Simulation summary

- GeN₄Si₂ (No. 11), +1.2% biaxial strain in the (100) plane: PET-OMat-S (machine-learned potential) average volume per atom 11.5 Å³/atom
- ordered AlSb₀.₆As₀.₄ (No. 119): LAK direction-averaged hole mass m_h (harmonic mean) 0.226 m_e
- ordered InGa₀.₅Al₀.₅Se₃ (No. 146): PBEsol lattice parameter along the a axis 6.654 angstrom, cell parameter along the c axis 18.05 angstrom, mass density 5.760 g/cc, average distance from each atom to its closest neighbor 2.573 angstrom, shortest Ga–neighbor distance in the first coordination shell 2.560 angstrom, longest Ga–neighbour distance in the first coordination sphere 2.624 angstrom
- CdTe (cadmium telluride): PET-OMat-S (machine-learned potential) average volume per atom 36.4 Å³/atom; vs experiment: volume = 34.01 Å³/atom (diffraction)